Q: What does DFT-HSE06 give for Hg$_{3}$SeTe$_{2}$ (space group P3m1) (-1.2% uniaxial strain parallel to [0001])?
A: The calculated band gap E$_{g}$ is 0.00 eV.

Task: estimate the PET-OMat-S (machine-learned potential) result for La$_{2}$PtZn (space group P4/mmm).
Answer: lowest zone-centre optic mode frequency (negative when imaginary) 52.73 1/cm

Q: What does MACE-MPA-0 (machine-learned potential) give for villiaumite (sodium fluoride) (+1% uniaxial strain parallel to [110])?
A: The ΔE vs. the undeformed cell is 0.277 meV atom⁻¹ and the longitudinal stress in uniaxial tension (+) or compression (−) is 0.673 GPa.

Task: estimate the DFT (LDA) result for zinc aluminate spinel.
Answer: calculated band gap E$_{g}$ 3.97 eV

Task: estimate the PET-OMAD-S (machine-learned potential) result for chalcopyrite copper gallium telluride (under biaxial strain of +1.6% in the (001) plane).
Answer: V/N 27.2 A^3/atom

Task: estimate the DFT (LDA) result for tin (space group P6$_{3}$/mmc).
Answer: compression modulus 46 GPa
Experiment gives Sn (I41/amd) a bulk modulus of 53 GPa.

Q: What does SCAN give for Al$_{2}$BP$_{3}$ (space group P3m1)?
A: The directionally averaged hole effective mass (harmonic mean) is 0.355 m0.

Q: What does PET-MAD-S 1.6 (machine-learned potential) give for T1-phase sodium niobium oxide?
A: The V/N is 11.8 A^3/atom.
Experiment gives NaNbO3 (Pbcm) a volume of 11.88 Å³/atom (diffraction).

Q: What does vdW-DF give for Nb$_{3}$WPd$_{4}$Si$_{4}$ (space group Pm) (remark: doubtful: it includes the strain energy of another functional's geometry)?
A: The formation enthalpy is -0.36 eV/atom.

Q: What does r²SCAN+D3(BJ) give for rutile (titania) (under biaxial strain of -0.5% in the (001) plane) (remark: without LO-TO splitting)?
A: The top zone-centre optical mode is 830 1/cm.
When unstrained TiO2 (rutile, P42/mnm) is measured, the highest zone-centre phonon is 24.78 THz, or 826.6 cm⁻¹ (B2g mode, Raman scattering).

Task: estimate the PBE+D3(BJ) result for PbSnO$_{2}$ (space group P4/nmm) (under biaxial strain of -0.8% in the (001) plane).
Answer: lattice parameter along the a axis 3.900 Å, unit cell dimension c 9.919 Å, density ρ 7.878 g/cm^3, avg. NN distance r$_{NN}$ 2.286 Å, minimum first-shell coordination distance d$_{min}$ of Pb 2.310 Å and distance from Pb to its farthest first-shell neighbor 2.310 Å

Q: What does DFT-PBE give for platinum silicide (space group P2$_{1}$3)?
A: The mean density of states in a window of roughly ±0.2 eV centred on E$_{F}$ is 0.226 states/eV per atom.

Task: estimate the DFT (LDA) result for ZrCoBi (space group F$\bar{4}$3m) (under uniaxial strain of +1.5% in the [110] direction, other dimensions fixed).
Answer: calculated lowest direct bandgap 1.694 eV

Q: What does MACE-MPA-0 (machine-learned potential) give for LaPb2TaO6 (space group C2/m)?
A: The compression modulus is 105 GPa.

Q: What does optB86b-vdW give for Bh-ordered CoPt?
A: The magnetic moment per atom is 1.09 Bohr magnetons per atom.
Measurements on CoPt (tetragonal, P4/mmm) find a saturation moment per atom of 1.18 μB.

Q: What does DFT-PBE give for VFeB$_{8}$ (space group P2/m)?
A: The magnetic moment per atom is 0.03 Bohr magnetons per atom.